1. alpha-GeTe (R3m): vdW-DF3-opt2 bulk modulus 37 GPa; vs expt.: bulk modulus 38.7 GPa (rhombohedral, ceramic, 300 K, derived from ultrasonic sound velocities)